Simulation summary

[PET-MAD-S 1.6 (machine-learned potential)] Ga2AlAs3 (space group P63mc): ΔH_f = -0.49 eV/atom
[GGA-PBE] ilmenite-type cobalt titanium trioxide: highest spin moment of any atom = 2.446 μ_B; vs experimental value: ordered moment = 3.08 μB (for Co, at 1.5 K, by neutron diffraction, on a powder)
[r²SCAN] MoFeCo2P2 (space group P-62m): net spin moment = 0.57 μ_B/atom
[GGA-PBEsol] HfZrO4 (space group P-421m): ΔH_f = -3.56 eV/atom
[LDA] Fe3Co4PtPd4 (space group Pmm2): volume per atom = 12.2 Å³ per atom
[r²SCAN] BiSnSbS4, two-dimensional crystal: theoretical bandgap energy = 0.86 eV
[optB88-vdW] Bi2TeSe (space group P3m1), on the lattice of Sb2TeSe (remark: doubtful: the gap is so narrow that the bands may be crossed or inverted): theoretical bandgap energy = 0.11 eV
[GGA-PBEsol] Cd5S3Se2 (space group R3m), at 8 gigapascals: hole effective mass (harmonic mean over directions) = 0.236 m_0